r2SCAN+D3(BJ) predicts that the (10-10) surface plane of HfN (P63/mmc, No. 194) (13.5 Å thick film) has a computed band gap of 0.00 eV. Measurements on bulk HfN (Fm-3m) find a band gap of 0 eV (a metal, no gap).

MS-PBEl predicts that HfGe (Cmcm) has a computed band gap of 0.00 eV. When HfGe (Pnma) is measured, the band gap is 0 eV (metallic, no gap).

HSE12 gives the (010) surface plane of ordered GaP0.8Sb0.2 (Cm, No. 8) (5.9 Å thick film) a computed band gap of 1.20 eV.

HSE06 gives the (010) surface plane of La2CoPtGe4 (Amm2, No. 38) (8.6 Å thick film) a computed band gap of 0.00 eV.

B1WC predicts that ordered PbSe0.25S0.75 (Cmmm, No. 65) has a computed band gap of 0.93 eV.

LDA predicts that the (001) surface of CuSn2 (Pnma) (17.6 Å film) has a computed band gap of 0.00 eV.

HSE06 predicts that Zn2HgIn3P3S3 (Cm, No. 8) has a computed band gap of 1.44 eV.

r2SCAN+D3(BJ) predicts that KGeH3 (P21/m, No. 11) has a computed band gap of 2.69 eV.

TASK gives a two-dimensional structure of ZrPt2S2Se4 (Cm, No. 8) (1L) a computed band gap of 1.34 eV.

PBEsol gives WPd6In (P4/mmm, No. 123) a computed band gap of 0.00 eV.

HSE06 predicts that Sc2Co3Si (P63/mmc, No. 194) has a computed band gap of 0.00 eV.

HSE06+D3(BJ) predicts that NbNi2Te2Se (P21/m, No. 11) has a computed band gap of 0.00 eV.